DFT results

Calculations on the In-Hf-Zn compound In$_2$HfZn$_3$ (P4/mmm, No. 123) with GGA-PBEsol yield a mean atomic volume of 18.7 Å³/atom.

Calculations on potassium lithium antimonide (K$_2$LiSb) (F$\bar{4}$3m, No. 216) with r²SCAN yield a mean atomic volume of 30.3 Å³/atom.

Calculations on ordered CuGa$_{0.5}$Al$_{0.5}$Se$_2$ (I$\bar{4}$, No. 82) with r²SCAN yield a mean atomic volume of 21.7 Å³/atom.

Calculations on scheelite-type HfSiO4 (I41/a) (+1.2% biaxial strain in the (110) plane) with OFR2 yield a mean atomic volume of 9.8 Å³/atom. In experiments on unstrained HfSiO4 (I41/amd), the volume is 10.73 Å³/atom (diffraction).

Calculations on HfIrCuAl (Imm2) with r²SCAN yield a mean atomic volume of 15.3 Å³/atom.

With GGA-PBEsol, we obtain for ordered Sn$_{0.4}$Ge$_{0.6}$S$_{0.4}$Se$_{0.6}$ (R3m, No. 160) (at a pressure of 0.5 GPa) a mean atomic volume of 22.3 Å³/atom.

With r²SCAN, we obtain for orthorhombic lanthanum yttrium oxide ((001)-plane biaxial strain: +1.2%) a mean atomic volume of 15.5 Å³/atom.

Calculations on NiAs-type MgO (P63/mmc) with r²SCAN yield a mean atomic volume of 9.5 Å³/atom. In the lab, MgO (Fm-3m) shows a volume of 9.33 Å³/atom (298 K, diffraction).

With GGA-PBEsol, we obtain for titanium tantalum boride (TiTaB$_2$) (Amm2, No. 38) a mean atomic volume of 10.7 Å³/atom.

With r²SCAN+D4, we obtain for Ga2Al2PAs3 (Fmm2) a mean atomic volume of 21.9 Å³/atom.

With r²SCAN, we obtain for the Sr-Mg-Ga-Al compound SrMgGaAl$_2$ (Imm2, No. 44) a mean atomic volume of 22.8 Å³/atom.

Calculations on ordered Cd$_{0.5}$Zn$_{0.5}$Te (P$\bar{4}$m2, No. 115) with Stillinger-Weber (force field) yield a mean atomic volume of 31.1 Å³/atom.

With r²SCAN+D3(BJ)+SOC, we obtain for ordered CuHgGaTe$_{0.5}$S$_{2.5}$ (P1, No. 1) a mean atomic volume of 21.8 Å³/atom.

With r²SCAN, we obtain for dizirconium carbide (Zr$_2$C) (P$\bar{3}$m1, No. 164) a mean atomic volume of 17.5 Å³/atom.

With r²SCAN, we obtain for the Ti-V compound TiV$_2$ (Cmmm, No. 65) a mean atomic volume of 14.6 Å³/atom.

Calculations on ordered Mg$_{0.75}$Zn$_{0.25}$O (Pmm2, No. 25) (at a pressure of 12 GPa) with PET-OMat-S (machine-learned potential) yield a mean atomic volume of 10.6 Å³/atom.

Calculations on barium magnesium cadmium oxide (Ba$_3$MgCd$_2$O$_6$) (C2, No. 5) with GGA-PBEsol yield a mean atomic volume of 18.2 Å³/atom.

Calculations on the Ta-W compound TaW$_7$ (P4/mmm, No. 123) with r²SCAN yield a mean atomic volume of 16.1 Å³/atom.

With PET-OMat-S (machine-learned potential), we obtain for iron tungsten fluoride (FeWF$_6$) (Fm$\bar{3}$m, No. 225) a mean atomic volume of 17.3 Å³/atom.

Calculations on Zr2MgIn (Cmmm) with PET-OMAD-S (machine-learned potential) yield a mean atomic volume of 21.1 Å³/atom.

Calculations on SrBrCl (F$\bar{4}$3m, No. 216) with r²SCAN yield a mean atomic volume of 31.2 Å³/atom.

Calculations on magnesium sesquicarbide (Mg$_2$C$_3$) (C2/m, No. 12) ((100)-plane biaxial strain: -1.5%) with r²SCAN yield a mean atomic volume of 10.7 Å³/atom.

With SevenNet-0 (machine-learned potential), we obtain for K$_2$BiOF$_5$ (I4mm, No. 107) a mean atomic volume of 19.7 Å³/atom.

Calculations on MoAl (P63/mmc) with LDA yield a mean atomic volume of 14.9 Å³/atom.